{"compound": "Mo3N", "space_group": "P-6m2, no. 187", "method": "hybrid DFT (HSE06)", "frequency of the lowest Γ-point optical mode (negative values denote imaginary frequencies) [1/cm]": -72.80}
{"compound": "TlTaF6", "space_group": "R-3m, no. 166", "method": "rVV10", "formation energy from the elements [eV per atom]": -3.1}
{"compound": "ordered Na0.5Li0.5InTe2", "space_group": "I-4, no. 82", "method": "DFT (r2SCAN)", "electron effective mass [m₀]": 0.25}
{"compound": "Mg2YSbO6", "space_group": "R-3, no. 148", "method": "r2SCAN+D3(BJ)", "remark": "without LO-TO splitting", "ω_max(Γ) [1/cm]": 711}
{"compound": "SrMg2PAs", "space_group": "P3m1", "method": "PET-OMat-S (machine-learned potential)", "c44 [GPa]": 41.63, "polycrystalline Poisson's ratio ν (Hill average)": 0.204, "aggregate compressional wave velocity VP [km s⁻¹]": 5.502, "polycrystalline transverse sound velocity [km s⁻¹]": 3.356, "Debye temperature (elastic) [K]": 380.0}
{"compound": "gallium(II) sulfide", "space_group": "R-3m, no. 166", "method": "DFT (LDA)", "calculated lowest direct band-gap energy E_dir [eV]": 1.345, "experiment": "GaS (3-layer polytype, R-3m): band gap = 2.55 eV (film, room-temperature photoluminescence)"}
{"compound": "Pb4SnS3Se2", "space_group": "Imm2, no. 44", "method": "hybrid DFT (HSE06)", "average volume per atom [A^3/atom]": 27}
{"compound": "FeIr7", "space_group": "Fm-3m", "method": "DFT (r2SCAN)", "remark": "not the ground state; without LO-TO splitting", "ω_max(Γ) [1/cm]": 212}
{"compound": "ordered MgSiP0.5Sb1.5", "space_group": "C2, no. 5", "method": "hybrid DFT (HSE06)", "average volume per atom [A^3/atom]": 27}
{"compound": "Ba2Al7Sn", "space_group": "P-4m2, no. 115", "system": "on the lattice of Ba2Al7Ge", "method": "r2SCAN+SOC", "DOS within ~0.2 eV of EF [states/eV per atom]": 0.222}
{"compound": "ZnIn2Te2Se2", "space_group": "C2, no. 5", "method": "DFT (PBEsol)", "formation energy from the elements [eV per atom]": -0.4}
{"compound": "ordered Cd0.5Mg0.5S0.5Te0.5", "space_group": "Pmm2, no. 25", "system": "-1.5% biaxial strain in the (100) plane", "method": "DFT (r2SCAN)", "remark": "doubtful: a label or description may not fit the structure that was computed", "unit cell dimension a [angstrom]": 4.286, "b lattice parameter [angstrom]": 4.438, "out-of-plane strain ε⊥ for the (100) orientation [%]": 1.467}
{"compound": "stannite Cu2CdGeTe4", "system": "+1.6% uniaxial strain along [001], other dimensions held", "method": "PET-OMat-S+D3(BJ) (machine-learned potential)", "remark": "without LO-TO splitting", "ω_max(Γ) [1/cm]": 222}
{"compound": "In2Ga2AsP3", "space_group": "R3m", "system": "at 2 GPa", "method": "DFT (PBEsol)", "frequency of the lowest Γ-point optical mode (negative values denote imaginary frequencies) [1/cm]": 38.42}
{"compound": "Sc2GaAlN4", "space_group": "P3m1", "method": "DD-PBE0", "calculated lowest direct band-gap energy E_dir [eV]": 4.174}
{"compound": "MgMnAu3Sn", "space_group": "R3m, no. 160", "method": "DFT (r2SCAN)", "remark": "not the ground state", "calculated energy band gap [eV]": 0.0}
{"compound": "KPN2", "space_group": "Fd-3m, no. 227", "method": "DFT (PBEsol)", "average volume per atom [A^3/atom]": 13}
{"compound": "Sc2ZnSnO6", "space_group": "R3", "system": "+1% uniaxial strain along [0001]", "method": "DFT (PBEsol)", "εs": 18}
{"compound": "Ba2V3O9", "space_group": "P2_1, no. 4", "system": "+0.75% uniaxial strain along [001]", "method": "DFT (r2SCAN)", "distance from V to its farthest first-shell neighbor [angstrom]": 1.830}
{"compound": "MoSi2-type Au2Al", "space_group": "I4/mmm, no. 139", "system": "+3% biaxial strain in the (110) plane", "method": "hybrid DFT (HSE06)", "remark": "without LO-TO splitting", "ω_max(Γ) [1/cm]": 245}
{"compound": "PbAg2S2", "space_group": "P-3m1, no. 164", "method": "PET-MAD-S 1.6 (machine-learned potential)", "formation energy from the elements [eV per atom]": -0.3}
{"compound": "ScGeNO2", "space_group": "Imma", "method": "MACE-MPA-0+D3(BJ) (machine-learned potential)", "remark": "without LO-TO splitting", "ω_max(Γ) [1/cm]": 738}
{"compound": "InBiTe2", "space_group": "R3m, no. 160", "method": "hybrid DFT (HSE06)", "average volume per atom [A^3/atom]": 35}
{"compound": "TiCo5S6", "space_group": "P-31m, no. 162", "method": "DFT (LDA)", "calculated energy band gap [eV]": 0.0}